Calculated properties

Ta3Ti2C5 in I4/mmm / PET-MAD-S 1.6 (machine-learned potential) / E_f -0.89 eV per atom
VN in Fm-3m, at 9 GPa / AM05 (remark: without LO-TO splitting) / ω_max(Γ) 419 cm-1
2H-Ge, +3% [11-20] uniaxial strain / GFN1-xTB (tight binding) / lowest optical phonon frequency at Γ (imaginary shown as negative) 49.85 cm-1
Y3Al2InN6 in P31m / DFT-LDA / hole conductivity effective mass (directional harmonic mean) 2.140 m₀
Sn2SSe in R-3m, R-3m order with 12% unlike pairs / GGA-PBEsol / volume 25.0 A^3/atom
Sr2HfRuO6 in P4/mbm / SevenNet-0 (machine-learned potential) / volume 13.2 A^3/atom
Li2GeMoO6 in R-3 / MS2 / volume 9.5 A^3/atom
NbTi3Si3Ge in Pm, +2% uniaxial strain along [100] / GGA-PBEsol / volume 15.0 A^3/atom
CuCaP in P-62m / PET-OMAD-S+D3(BJ) (machine-learned potential) / polycrystalline shear modulus in the Voigt-Reuss-Hill approximation 66.41 GPa / isotropic Young's modulus in the Voigt–Reuss–Hill (VRH) scheme 162.1 GPa / single-crystal elastic constant C11 168.7 GPa / single-crystal elastic constant C12 50.95 GPa / single-crystal elastic constant C13 61.68 GPa / single-crystal elastic constant C33 185.0 GPa
Mn2Te3 in R-3c, ε_biax = -1.6% in the (0001) plane / MACE-MPA-0 (machine-learned potential) / volume 25.2 A^3/atom
Si in I-43m / GGA-PBE / calculated minimum direct band gap 1.449 eV; vs expt.: Si (phase not stated): smallest direct gap 3.4 eV (4 K)
Sr2BiH in P4/mmm / GGA-PBE / calculated density 5.013 g/cm³ / mean distance to the closest neighbouring atom 2.871 Å / a 5.332 Å / length of lattice vector c 4.488 Å / mean Bi-site bond distance (CN = 8) 3.485 Å
Fe2Pt3Co3 in P4mm / DFT-LDA / electronic DOS in a window of about ±0.2 eV centered on the Fermi energy 0.896 states/eV per atom / near-E_F spin polarization -25.53 % / maximum site-projected spin moment 2.844 Bohr magnetons
LiCoOSe in R3m, at a pressure of 4.5 GPa / GGA-PBEsol / volumetric change -7.117 %
SiO2 in C2 / BKS (force field) / volume 17.6 A^3/atom; vs expt.: SiO2 (P3221): volume 12.56 Å³/atom (diffraction)
Nb2CN in Pm, ε_biax = -2% in the (100) plane / r2SCAN meta-GGA (remark: doubtful: the k-mesh, or the interpolation on it, may be too coarse) / shortest center-to-vertex distance in the Nb coordination polyhedron 2.109 Å